Computed values

| Crystal | Symmetry | System | measured | Method | Remark | Result |
|---|---|---|---|---|---|---|
| CdSb2 | No. 33 | - | - | PBEsol | - | volume 35.0 Å³/atom |
| silicon dioxide (SiO2) | No. 155 | - | SiO2 (P3121): volume 12.56 Å³/atom (diffraction) | BKS (force field) | - | volume 16.0 Å³/atom |
| Sc2LiGa | I4/mmm | - | - | PBEsol | - | computed band gap 0.00 eV |
| T′-phase lanthanum copper oxide | - | biaxial ε∥ = -2%, (001) plane | unstrained La2CuO4 (Cmce): volume 13.58 Å³/atom (diffraction) | PET-OMAD-S (machine-learned potential) | - | volume 14.1 Å³/atom |
| AgLa2Y | P4mm | - | - | MACE-MPA-0 (machine-learned potential) | - | bulk modulus 34 GPa |
| LaCu2AsP | No. 107 | - | - | SCAN | - | volume 17.7 Å³/atom |
| VCrO2 | No. 166 | - | - | PBEsol+SOC | not the ground state | magnetic moment 0.78 μB/atom |
| Ba6InGaO10 | No. 121 | - | - | r2SCAN | - | lowest optical phonon at the zone centre (negative if imaginary) -33.06 cm⁻¹ |
| NaLiAgBi | No. 216 | - | - | r2SCAN | - | formation energy -0.37 eV/atom |
| RbAgSeTe2 | No. 15 | - | - | r2SCAN | - | mean distance from Rb to its 16 nearest neighbours 4.026 Å |
| In2Al3N5 | No. 160 | biaxial ε∥ = +1%, (0001) plane | - | r2SCAN | - | volume 12.6 Å³/atom |
| Cd2ThS4 | Cmmm | - | - | r2SCAN | - | formation energy -1.29 eV/atom |
| Hg2Zn3Se2Te3 | No. 160 | - | - | HSE06 | doubtful: the gap is so narrow that the bands may be inverted | hole mass (harmonic mean over directions) 0.145 m_e |
| AgMn2InTe4 | I-42m | -0.75% biaxial strain in the (001) plane | - | HSE06 | - | lattice constant a 6.420 Å; lattice constant c 12.85 Å; density 5.287 g/cm³; mean distance to the nearest neighbour 2.769 Å; shortest distance from In to its first shell of neighbours 2.802 Å; longest distance from In to its first shell of neighbours 2.802 Å |
| AgNCO | P21/m | -3% uniaxial strain along [100] | AgNCO (P21/m): a = 5.474, b = 6.378, c = 3.417 Å (neutron powder diffraction, on the paper's own axes); unstrained AgNCO (P21/m): density 4 g/cm³ (293 K) | r2SCAN+D3(BJ) | - | lattice constant a 3.194 Å; lattice constant b 6.212 Å; lattice constant c 5.637 Å; density 4.454 g/cm³; mean distance to the nearest neighbour 1.422 Å; shortest distance from Ag to its first shell of neighbours 2.115 Å |
| Zr3N2 | No. 166 | at the lattice parameters of Ti3N2 | - | PET-OMat-S (machine-learned potential) | without LO-TO splitting | highest zone-center phonon 676 cm-1 |